Calculated properties

| Compound | Symmetry | Case | Theory | Remark | Highest Γ-point phonon frequency [cm-1] | measured |
|---|---|---|---|---|---|---|
| SnGeSiN4 | I212121 | - | PET-OMAD-S (machine-learned potential) | without LO-TO splitting | 866 | - |
| cadmium metaarsenate | P3̄1m, No. 162 | - | PBEsol | without LO-TO splitting | 723 | - |
| InBSb₂ | R3m, No. 160 | - | SevenNet-l3i5 (machine-learned potential) | without LO-TO splitting | 349 | - |
| ordered Sn₀.₅Si₀.₅O₂ | P2₁, No. 4 | - | rigid-ion Morse (force field) | doubtful: it relaxed to a cell whose proportions differ from the given one's by over 8%; without LO-TO splitting | 1018 | - |
| mercury(II) telluride | F4̄3m, No. 216 | uniaxial ε_[001] = +2.4%, ε⊥ = 0 | revPBE+D3(BJ) | without LO-TO splitting | 111 | HgTe (zinc blende, F-43m): highest zone-centre phonon 116 cm⁻¹ (film, 1.5 K, resonant Raman scattering) |
| Ni₄MgSi | P6̄m2, No. 187 | - | SevenNet-l3i5 (machine-learned potential) | without LO-TO splitting | 368 | - |
| K2TaNbO6 | P4/mmm | - | PBEsol | without LO-TO splitting | 820 | - |
| Na₄AuTl₃ | P4̄m2, No. 115 | - | PET-OMAD-S (machine-learned potential) | without LO-TO splitting | 191 | - |
| Ru₃Ge | Pm3̄m, No. 221 | - | PET-OMat-S (machine-learned potential) | without LO-TO splitting | 210 | - |
| zincblende manganese mononitride | - | +1% isotropic strain within the (110) plane | PET-OMat-S (machine-learned potential) | without LO-TO splitting | 551 | - |
| AgCuAl₃ | P3m1, No. 156 | - | PET-OMat-S (machine-learned potential) | without LO-TO splitting | 322 | - |
| wurtzite cadmium(II) telluride | P6₃mc, No. 186 | -0.8% isotropic strain within the (0001) plane | Stillinger-Weber (force field) | without LO-TO splitting | 171 | unstrained CdTe (F-43m): highest zone-centre phonon 141 cm⁻¹ (Raman scattering) |
| GeS | - | sheet, -1.2% uniaxial strain in its plane, at right angles to a shortest lattice vector | LDA | without LO-TO splitting | 329 | - |
| InGaN2 | P3m1 | - | PET-OMat-S (machine-learned potential) | without LO-TO splitting | 621 | - |
| Sr₂ScNbO₆ | P4/mmm, No. 123 | - | MACE-MPA-0 (machine-learned potential) | without LO-TO splitting | 759 | - |
| bismuth selenide chloride | Pnma, No. 62 | external pressure of 3 GPa | PBE | doubtful: the cell's symmetry or starting geometry may have kept it from a lower structure; without LO-TO splitting | 242 | - |